First-principles data

* Pt2SiGe3 (P3m1), on the lattice of Sn2SiGe3: HSE03 computed band gap 0.00 eV
* sodium iridium fluoride (NaIrF₆) (R3̄, no. 148), +3% strain along [11̄00], no Poisson relaxation: HSE06 computed band gap 1.84 eV
* cesium iridium telluride (CsIrTe₂) (P6₃/mmc, no. 194): vdW-DF3-opt2 computed band gap 0.78 eV
* PNO (I2₁2₁2₁, no. 24), biaxial ε∥ = -1%, (010) plane: HSE06 computed band gap 6.70 eV
* Hf3TiC4 (Pm-3m): PBEsol computed band gap 0.00 eV
* CaF2-type CoSi₂, -2% [111] uniaxial strain: WC computed band gap 0.00 eV
* cobalt platinum nickel silicide (CoPt₂NiSi₂) (R3m, no. 160), biaxial ε∥ = +0.75%, (0001) plane: PBEsol computed band gap 0.00 eV
* tetragonal LiYO2 (I41/amd): r2SCAN+D3(BJ)-ATM computed band gap 5.10 eV
* wurtzite ZnTe (P63mc), +1.5% uniaxial strain along [0001]: PBEsol computed band gap 1.18 eV [experiment: ZnTe (P63mc): band gap = 2.3 eV (nanostructure, micro-photoluminescence of single nanowires at room temperature)]
* InGa2N2As (P3m1): r2SCAN+SOC computed band gap 0.00 eV
* iron copper sulfide (FeCu₄S₄) (I4̄2m, no. 121), pressure: 3 GPa: HSE06 computed band gap 0.00 eV
* hafnium germanide (Hf₃Ge) (Pm3̄m, no. 221): PBEsol computed band gap 0.00 eV [experiment: Hf3Ge (P42/n): band gap = 0 eV (metallic, no gap)]
* AgAl₂AsSe₂ (I4̄m2, no. 119): r²SCAN computed band gap 1.42 eV
* lead germanide (Pb₃Ge₅) (Pmm2, no. 25), cell parameters taken from Sn₃Ge₅: r²SCAN computed band gap 0.00 eV
* ordered Cd₀.₅Hg₀.₂₅Zn₀.₂₅S (R3m, no. 160), +3% strain along [11̄00], no Poisson relaxation: evGW0@r2SCAN computed band gap 1.46 eV
* InGa6P7 (I-4m2): GW (G0W0 from r2SCAN) computed band gap 1.92 eV